Computed values

WMoS4 [#8] by LDA -> computed widest gap near the Fermi level 0.896 eV, computed gap between filled and empty levels 0.896 eV; vs experiment: WMoS4 (alloy, P63/mmc): band gap 1.4 eV (photoluminescence at ambient conditions)